DFT results

monoclinic InGaAl₆N₈ [#6], +2.4% uniaxial strain along [010] by DFT (PBEsol) => V/N 11 Å3/atom
InGaP2 [Pmn21] by DFT (PBEsol) => V/N 23 Å3/atom
rhombohedral FePd₄ [#166] by DFT (PBE) => V/N 15 Å3/atom
monoclinic SnGeSi₄O₁₂ [#5], -2.4% biaxial strain in the (001) plane by rigid-ion Morse (force field) => V/N 14 Å3/atom
monoclinic B₆N₅P [#8], +2% biaxial strain in the (010) plane by GFN1-xTB (tight binding) => V/N 7 Å3/atom
rhombohedral BaAl₂ZrO₆ [#155] by DFT-LDA => V/N 10 Å3/atom
GeSi2O6 [C222], +3% biaxial strain in the (010) plane by DFT (PBE) => V/N 15 Å3/atom
monoclinic TaNbO₅ [#11], +3% biaxial strain in the (001) plane by PET-OMAD-S (machine-learned potential) => V/N 14 Å3/atom
MAX-phase Zr₂InN by MACE-MPA-0 (machine-learned potential) => V/N 18 Å3/atom
trigonal Nb₂C [#164] by PET-OMAD-S (machine-learned potential) => V/N 14 Å3/atom
cubic GaAs, -4.5% uniaxial strain along [111] by DFT (PBE) => V/N 23 Å3/atom; vs experimental value: unstrained GaAs (F-43m): volume 22.59 Å³/atom (diffraction)
monoclinic AgP₂ [#14], +1% biaxial strain in the (001) plane by DFT (PBEsol) => V/N 18 Å3/atom; vs experimental value: unstrained AgP2 (P21/c): volume 18.76 Å³/atom (diffraction)